{"compound": "TiNbAl6", "space_group": "Cmmm", "method": "PBEsol", "N(E) within ~0.4 eV of EF [states/eV per atom]": 0.325, "NbAl3–TiAl3 mixing energy (I4/mmm endmembers as reference) [meV/atom]": 1.058}
{"compound": "Janus SnSSe", "system": "freestanding sheet, 5-layer stack", "method": "r2SCAN+D3(BJ)", "calculated electronic band gap [eV]": 0.52, "observed": "SnSSe (alloy, P-3m1): band gap 1.59 eV (nanostructure, diffuse reflectance)"}
{"compound": "RuIr3", "space_group": "Pm-3m", "method": "PBE", "N(E) within ~0.4 eV of EF [states/eV per atom]": 0.972, "polycrystalline Young's modulus (Hill) [GPa]": 568.2, "intraband plasma frequency ωp (isotropic average) [eV]": 9.756, "orientation-averaged ρλ product [10⁻¹⁶ Ω m²]": 4.008, "mixing energy relative to Ir and Ru in the Fm-3m structure [meV/atom]": -59.84}
{"compound": "SrSn2Pb", "space_group": "P4/mmm", "method": "PBE", "remark": "doubtful", "N(E) within ~0.4 eV of EF [states/eV per atom]": 0.490}
{"compound": "PdNiSeTe", "space_group": "P3m1", "method": "PET-OMat-S (machine-learned potential)", "frequency of the lowest Γ-point optical mode (negative values denote imaginary frequencies) [1/cm]": 81.63}
{"compound": "In5P3As2", "space_group": "Cm", "system": "(010) surface, 4.3 Å film", "method": "PBE", "electron affinity [eV]": 3.57}
{"compound": "GeSb2Se4", "space_group": "R3m", "system": "sheet, 1 layer", "method": "rev-vdW-DF2", "remark": "doubtful", "electron affinity [eV]": 4.97}
{"compound": "defect chalcopyrite cadmium gallium telluride", "system": "neutral vacancy on the Te sublattice (V_Te), cell size N_atoms = 35", "method": "HSE06@PBE", "calculated largest gap near EF [eV]": 1.469, "calculated gap between the highest occupied and lowest unoccupied levels [eV]": 1.469}
{"compound": "fluorite-type cobalt disilicide (111)", "space_group": "Fm-3m", "system": "18.4 Å thick layer", "method": "r²SCAN", "work function Φ [eV]": 5.25, "observed": "CoSi2 (Fm-3m): work function 4.62 eV (polycrystal)"}
{"compound": "CdAl (10-10)", "space_group": "R-3m", "system": "3.4 Å thick layer", "method": "PBEsol+D3(BJ)", "remark": "doubtful", "N(E) within ~0.2 eV of EF [states/eV per atom]": 0.494}
{"compound": "Ti8C2SeS", "space_group": "C222", "method": "PBEsol", "volume [A^3/atom]": 15.6}
{"compound": "HfTi2N3", "space_group": "Immm", "method": "PBEsol", "formation energy from the elements [eV per atom]": -1.94}
{"compound": "Zn2SSe", "space_group": "P3m1", "system": "(11-20) surface, 5.9 Å film", "method": "PBE", "mean nearest-neighbour distance [angstrom]": 2.334, "film thickness t from the outermost nuclear positions [angstrom]": 4.362, "minimum atomic pair distance r_min [angstrom]": 2.269}
{"compound": "CaBrCl", "space_group": "P2/m", "system": "(110) surface, 14.2 Å film", "method": "HSE06@PBE", "electron affinity [eV]": 1.90}
{"compound": "BaAgAs", "space_group": "P63/mmc", "system": "neutral Ba vacancy, 24-atom cell, from the pure elements", "method": "r²SCAN", "E_form [eV]": 4.42}
{"compound": "ordered Mg0.25Zn0.75O (100)", "space_group": "Imm2", "system": "3.5 Å thick layer", "method": "PBEsol", "electron affinity [eV]": 3.85}
{"compound": "potassium fluoride (001)", "space_group": "Fm-3m", "system": "10.8 Å thick layer", "method": "WC", "remark": "doubtful: it includes the strain energy of another functional's geometry", "specific surface energy [J/m2]": 0.19}
{"compound": "ordered InSb0.75As0.25", "space_group": "P-43m", "system": "neutral H in an interstitial position (H_i), 32-atom supercell, elemental reference states", "method": "revPBE+D3(BJ)", "remark": "doubtful: it includes the strain energy of another functional's geometry", "E_form [eV]": 0.80}
{"compound": "In3Ga2AlP6", "space_group": "P3m1", "system": "neutral Ga interstitial, 36-atom cell, from the pure elements", "method": "PBEsol", "E_form [eV]": 2.72}
{"compound": "ordered Sn0.125Ge0.875", "space_group": "P-43m", "method": "PBE", "N(E) within ~0.4 eV of EF [states/eV per atom]": 0.071, "Voigt–Reuss–Hill shear modulus [GPa]": 38.13, "polycrystalline Young's modulus (Hill) [GPa]": 92.70, "mixing energy relative to Sn and Ge in the Fd-3m structure [meV/atom]": 29.85, "νH": 0.216, "Vickers hardness (empirical model) [GPa]": 5.758}
{"compound": "ordered Ga0.6Al0.4As", "space_group": "Cm", "system": "Hg substituting for Ga (Hg_Ga) (site 2 of 2), 1 out of 9", "method": "PBE", "remark": "doubtful", "substitution energy E_sub [eV]": 1.52}
{"compound": "1T-HfSe2", "space_group": "P-3m1", "system": "sheet, 2 layers", "method": "rSCAN", "ionization potential (IP) [eV]": 5.82}
{"compound": "Al4PAs2Sb", "space_group": "R3m", "system": "Ge substituting for Sb, 1 in 4", "method": "PBE+D3(BJ)", "remark": "doubtful: it includes the strain energy of another functional's geometry", "substitution energy E_sub [eV]": 0.33}
{"compound": "InGaAl2Sb3As", "space_group": "Pm", "method": "PBEsol", "average distance between Sb and its 4 nearest neighbours [angstrom]": 2.683, "average distance between As and its 4 nearest neighbours [angstrom]": 2.574}